First-principles data

Sn2GePb5 (space group No. 6) by PBEsol → lattice constant a 8.173 Å, lattice constant b 4.695 Å, lattice constant c 8.220 Å, density 7.513 g/cm³, mean distance to the nearest neighbour 2.810 Å, β of the conventional cell 109.4 °
half-Heusler niobium iron antimonide by r²SCAN → lattice constant a 5.925 Å, density 8.640 g/cm³, mean distance to the nearest neighbour 2.565 Å, mean distance from Nb to its 4 nearest neighbours 2.565 Å [experiment: a = 5.953 Å (polycrystal, X-ray diffraction)]
NaLuO2 (space group P63/mmc), at 2 GPa by r²SCAN → lattice constant a 3.290 Å, lattice constant c 11.07 Å, density 7.363 g/cm³, mean distance to the nearest neighbour 2.291 Å, shortest distance from Lu to its first shell of neighbours 2.226 Å, longest distance from Lu to its first shell of neighbours 2.226 Å
33R-silicon carbide, +0.5% (11-20) biaxial strain by PBEsol → lattice constant a 3.089 Å, lattice constant c 83.51 Å, density 3.195 g/cm³, mean distance to the nearest neighbour 1.888 Å, shortest distance from C to its first shell of neighbours 1.887 Å, longest distance from C to its first shell of neighbours 1.902 Å [experiment: unstrained SiC (33R, R3m): a = 3.08, c = 83.1 Å; unstrained SiC (4-layer polytype, P63mc): density = 3.19 g/cm³ (ceramic, sintered, mixed 4H/6H, powder with 0.22 wt% O)]
rhodium tribromide (space group No. 12), at 4 GPa by HSE06+D3 → lattice constant a 6.137 Å, lattice constant b 10.65 Å, lattice constant c 6.018 Å, density 6.120 g/cm³, mean distance to the nearest neighbour 2.446 Å, shortest distance from Rh to its first shell of neighbours 2.443 Å [experiment: RhBr3 (C2/m): a = 6.27, b = 10.85, c = 6.35 Å (cell quoted from ICSD 28245, on the paper's own axes); RhBr3 (monoclinic, C2/m) at ambient pressure: density = 5.56 g/cm³]
Al3NP2 (space group No. 115), +3% strain applied along the [001] axis by r²SCAN → lattice constant a 3.592 Å, lattice constant c 15.47 Å, density 2.610 g/cm³, mean distance to the nearest neighbour 2.171 Å, shortest distance from N to its first shell of neighbours 2.022 Å, longest distance from N to its first shell of neighbours 2.026 Å
CdPd5As (space group P4/mmm) by r²SCAN → lattice constant a 4.008 Å, lattice constant c 7.031 Å, density 10.58 g/cm³, mean distance to the nearest neighbour 2.589 Å [experiment: a = 3.976, c = 6.987 Å (powder XRD)]
ilmenite-type magnesium metatitanate by r²SCAN → lattice constant a 5.054 Å, lattice constant c 13.88 Å, density 3.900 g/cm³, mean distance to the nearest neighbour 1.900 Å, shortest distance from O to its first shell of neighbours 1.864 Å, longest distance from O to its first shell of neighbours 2.153 Å [experiment: a = 5.054, c = 13.898 Å (ilmenite, ceramic, hexagonal setting, X-ray diffraction), density = 3.976 g/cm³ (geikielite, single crystal, natural mineral, may contain a little Fe, specific gravity)]
Sc2S3 (space group R-3), at 1.5 GPa by r²SCAN → lattice constant a 6.381 Å, lattice constant c 18.11 Å, density 2.904 g/cm³, mean distance to the nearest neighbour 2.534 Å, shortest distance from S to its first shell of neighbours 2.526 Å, longest distance from S to its first shell of neighbours 2.637 Å [experiment: Sc2S3 (orthorhombic, Fddd) at ambient pressure: density = 2.91 g/cm³ (298 K)]
MgZr2Rh (space group P4mm), at 6 GPa by r²SCAN → lattice constant a 3.206 Å, lattice constant c 7.240 Å, density 6.911 g/cm³, mean distance to the nearest neighbour 2.812 Å
CdHg2Zn2Se5 (space group No. 44) by r²SCAN → lattice constant a 4.189 Å, lattice constant b 4.193 Å, lattice constant c 30.20 Å, density 6.507 g/cm³, mean distance to the nearest neighbour 2.565 Å
InAl2N3 (space group P-3m1), at 6 GPa by r²SCAN → lattice constant a 2.977 Å, lattice constant c 7.398 Å, density 6.165 g/cm³, mean distance to the nearest neighbour 2.079 Å, shortest distance from In to its first shell of neighbours 2.251 Å, longest distance from In to its first shell of neighbours 2.251 Å
antiperovskite Sc3InC by PBEsol → lattice constant a 4.501 Å, density 4.766 g/cm³, mean distance to the nearest neighbour 2.437 Å, mean distance from C to its 6 nearest neighbours 2.251 Å [experiment: a = 4.54 Å (powder)]
Zn3Al (space group No. 12), +2% (010) biaxial strain by r²SCAN → lattice constant a 8.950 Å, lattice constant c 4.807 Å, mean distance to the nearest neighbour 2.688 Å, shortest distance from Zn to its first shell of neighbours 2.685 Å
Sb2SO6 (space group C2/c), -1.5% biaxial strain in the (010) plane by r²SCAN → lattice constant a 13.05 Å, density 4.877 g/cm³, mean distance to the nearest neighbour 1.702 Å, shortest distance from Sb to its first shell of neighbours 1.980 Å, longest distance from Sb to its first shell of neighbours 2.164 Å, strain normal to the (010) plane 1.626 % [experiment: unstrained Sb2SO6 (phase not stated): density = 4.89 g/cm³ (listed as specific gravity)]
GaSi2HS (space group No. 156) by r²SCAN+rVV10 → lattice constant a 3.746 Å, lattice constant c 7.896 Å, density 2.750 g/cm³, mean distance to the nearest neighbour 2.010 Å
Cu2ZnGeTe3S (space group Cm), +3.6% uniaxial strain along [010] by r²SCAN → lattice constant a 8.230 Å, lattice constant b 8.601 Å, lattice constant c 6.992 Å, density 5.607 g/cm³, mean distance to the nearest neighbour 2.417 Å, shortest distance from S to its first shell of neighbours 2.286 Å
half-Heusler NbIrSn by r²SCAN → lattice constant a 6.204 Å, density 11.23 g/cm³, mean distance to the nearest neighbour 2.687 Å, shortest distance from Nb to its first shell of neighbours 2.687 Å, longest distance from Nb to its first shell of neighbours 2.687 Å [experiment: a = 6.178 Å]
Ga2SiTe (space group No. 122), +1% strain applied along the [001] axis by r²SCAN → lattice constant a 5.890 Å, lattice constant c 11.95 Å, density 4.730 g/cm³, mean distance to the nearest neighbour 2.489 Å, shortest distance from Ga to its first shell of neighbours 2.404 Å, longest distance from Ga to its first shell of neighbours 2.404 Å
In2GaN3 (space group No. 164), -2% (0001) biaxial strain by PBEsol → lattice constant a 3.125 Å, lattice constant c 7.922 Å, density 8.459 g/cm³, mean distance to the nearest neighbour 2.211 Å, shortest distance from N to its first shell of neighbours 2.149 Å, longest distance from N to its first shell of neighbours 2.292 Å
1T-HfS2 (space group P-3m1), +2% uniaxial strain along [1-100] by r²SCAN+D3(BJ) → lattice constant a 3.671 Å, lattice constant c 5.843 Å, density 5.977 g/cm³, mean distance to the nearest neighbour 2.535 Å, shortest distance from S to its first shell of neighbours 2.535 Å, longest distance from S to its first shell of neighbours 2.553 Å [experiment: unstrained HfS2 (CdI2 type, P-3m1): a = 3.625, c = 5.846 Å; unstrained HfS2 (hexagonal, P-3m1): density = 6.03 g/cm³ (theoretical density)]
InCl2Br (space group No. 12) by HSE06+D3 → lattice constant a 6.470 Å, lattice constant b 11.59 Å, lattice constant c 6.540 Å, density 3.773 g/cm³, mean distance to the nearest neighbour 2.570 Å, β of the conventional cell 107.5 °
Ca2Mg3Pd2 (space group No. 12), -1% (001) biaxial strain by r²SCAN → lattice constant a 10.48 Å, lattice constant b 4.250 Å, lattice constant c 7.728 Å, density 3.848 g/cm³, mean distance to the nearest neighbour 2.817 Å, shortest distance from Ca to its first shell of neighbours 3.003 Å
Mg2Sc2Au2AgZn (space group No. 115) by r²SCAN → lattice constant a 4.679 Å, lattice constant c 6.652 Å, density 8.048 g/cm³, mean distance to the nearest neighbour 2.862 Å
Pb2SnS2Te (space group No. 164), -1.2% strain applied along the [0001] axis by HSE06 → lattice constant a 4.325 Å, lattice constant c 10.43 Å, density 7.122 g/cm³, mean distance to the nearest neighbour 3.004 Å, shortest distance from Te to its first shell of neighbours 3.203 Å, longest distance from Te to its first shell of neighbours 3.203 Å
PbNb2O6 (space group C2/m) by HSE06 → lattice constant a 10.01 Å, lattice constant b 3.854 Å, lattice constant c 7.595 Å, density 6.070 g/cm³, mean distance to the nearest neighbour 1.935 Å, β of the conventional cell 114.0 ° [experiment: PbNb2O6 (changbaiite, R3m): density = 6.48 g/cm³]
CaPdAg4 (space group No. 216) by r²SCAN → lattice constant a 7.724 Å, density 8.330 g/cm³, mean distance to the nearest neighbour 2.882 Å, shortest distance from Ca to its first shell of neighbours 3.203 Å, longest distance from Ca to its first shell of neighbours 3.345 Å
MoN2F4 (space group No. 2), at 2 GPa by r²SCAN+rVV10 → lattice constant a 3.253 Å, lattice constant b 4.274 Å, lattice constant c 7.122 Å, density 3.383 g/cm³, mean distance to the nearest neighbour 1.684 Å, shortest distance from N to its first shell of neighbours 1.093 Å
La2InGaO6 (space group No. 148) by HSE06 → lattice constant a 5.719 Å, lattice constant c 13.62 Å, density 7.210 g/cm³, mean distance to the nearest neighbour 2.078 Å
MgZn2Se3 (space group I-4m2), -3% biaxial strain in the (001) plane by r²SCAN → lattice constant a 3.943 Å, lattice constant c 17.93 Å, density 4.670 g/cm³, mean distance to the nearest neighbour 2.459 Å, shortest distance from Mg to its first shell of neighbours 2.536 Å, longest distance from Mg to its first shell of neighbours 2.536 Å
In5N2As3 (space group No. 160), at 3 GPa by r²SCAN → lattice constant a 3.934 Å, lattice constant c 49.25 Å, density 6.241 g/cm³, mean distance to the nearest neighbour 2.356 Å, mean distance from the In site to its first shell of neighbours 2.422 Å
NbRuNiCu (space group No. 47) by PBEsol → lattice constant a 3.511 Å, lattice constant b 3.746 Å, lattice constant c 3.957 Å, density 10.09 g/cm³, mean distance to the nearest neighbour 2.567 Å